PBE gives Ga$_2$AlN$_2$P (#156) a cell volume per atom of 14.1 Å³ per atom.
SCAN predicts that platinum (#225) has a density of states N(E) averaged over approximately E$_F$ ± 0.2 eV of 1.640 states/eV per atom, a mean Fermi velocity ⟨v$_F$⟩ of 4.693 10⁵ m/s, an orientationally averaged unscreened plasma frequency of 9.290 eV and a direction-averaged ρλ of 3.454 10⁻¹⁶ Ω m². As measured, it has a plasma energy of 5.15 eV (Drude fit by eye to infrared optical constants).
r²SCAN gives Hf3ZrO8 (P-1) a formation energy of -3.75 eV atom⁻¹.
LDA predicts that B2 FeCo (#221) has a magnetic moment of 2.16 μ_B/atom. As measured, it has a saturation moment per atom of 2.35 μB (CuZn type, 0 K, ordered state).
PBE gives Mg$_2$ZnO$_3$ (#139) (under biaxial strain of -0.75% in the (001) plane) a strain energy E$_s$ of 1.153 meV per atom and a mean in-plane stress (negative in compression) of -2.047 GPa.
r²SCAN gives WTiTe$_4$ (#8) a density of states N(E) averaged over approximately E$_F$ ± 0.2 eV of 0.492 states/eV per atom.
GW (G0W0 from PBE) predicts that GaAlAsSb (P3m1) (at 1.5 GPa) has a theoretical minimum direct energy gap of 0.815 eV.
PBEsol predicts that WSiGe$_2$ (#115) has a cell volume per atom of 21.9 Å³ per atom.
PET-OMat-S (machine-learned potential) predicts that PtFe$_3$SiS$_2$ (#166) (remark: doubtful: it relaxed to a cell whose proportions differ from the given one's by over 8%) has a lowest zone-centre optic mode frequency (negative when imaginary) of -90.80 cm-1.
r²SCAN gives ordered Ba0.5Sr0.5HfO3 (#123) a formation energy of -3.63 eV atom⁻¹.
PBEsol gives NiZn4 (I4/mmm) (remark: doubtful: the cell is unstable against strain in DFT) a C11 of 54.92 GPa, a C12 of 87.12 GPa, a C13 of 74.12 GPa, a C33 of 133.9 GPa and a C44 of -37.16 GPa.
PBEsol predicts that Ta$_3$VSe$_{10}$ (#6) (at a pressure of 5 GPa) has a cell volume per atom of 24.0 Å³ per atom.
HSE06 gives Ba$_2$TiSnO$_6$ (#25) (at a pressure of 12 GPa) a theoretical electronic band gap of 3.73 eV.
WC predicts that diamond cubic elemental tin has a density of states N(E) averaged over approximately E$_F$ ± 0.2 eV of 0.097 states/eV per atom.
PET-OMat-S (machine-learned potential) predicts that PdAu3Ag (P3m1) (remark: without LO-TO splitting) has a highest-frequency Γ mode without LO–TO splitting of 169 cm-1.
HSE06@PBE gives sodium indate (#166) (under biaxial strain of +0.8% in the (0001) plane) a theoretical electronic band gap of 3.21 eV. Measurements on unstrained NaInO2 (rhombohedral delafossite, R-3m) find a band gap of 3.9 eV (powder, diffuse reflectance spectroscopy).
PBE0 predicts that Ag$_2$Nb$_4$O$_{11}$ (#12) has a theoretical minimum direct energy gap of 3.844 eV. When Ag2Nb4O11 (R3c) is measured, the smallest direct gap is 3.3 eV (powder, UV-visible diffuse reflectance).
PBE gives platinum dialuminide (#139) (-3% biaxial strain in (001), no Poisson relaxation) a lowest zone-centre optic mode frequency (negative when imaginary) of 184.1 cm-1.
MS2 predicts that In$_2$AlAs$_3$ (#6) has a theoretical minimum direct energy gap of 0.673 eV.
LDA predicts that Sr2PbNbO6 (Fm-3m) has a cell volume per atom of 14.8 Å³ per atom.
PBEsol predicts that rock-salt HfC (Fm-3m) (+1% biaxial strain in the (001) plane, other dimensions held) has a mean NN distance of 2.302 angstrom, a minimum first-shell coordination distance d$_{min}$ of Hf of 2.302 angstrom and a maximum first-shell Hf–neighbour separation r$_{max}$ of 2.325 angstrom.
GFN1-xTB (tight binding) gives ZrTi$_3$O$_8$ (#21) (uniaxially strained by +1% along [001]) a theoretical minimum direct energy gap of 1.720 eV.
MACE-MPA-0 (machine-learned potential) gives SmNiFeGa$_2$ (#119) (remark: not the ground state) a Hill-averaged shear modulus G$_H$ of 23.75 GPa, a Young's modulus (Voigt–Reuss–Hill average) of 64.33 GPa, a C11 of 110.5 GPa, a C12 of 42.02 GPa, a C13 of 65.88 GPa and a C33 of 94.55 GPa.
MACE-MPA-0 (machine-learned potential) gives Ta$_3$W$_2$Ru$_5$ (#10) (under biaxial strain of +1% in the (001) plane) a strain energy E$_s$ of 4.308 meV per atom and a mean in-plane stress (negative in compression) of 4.332 GPa.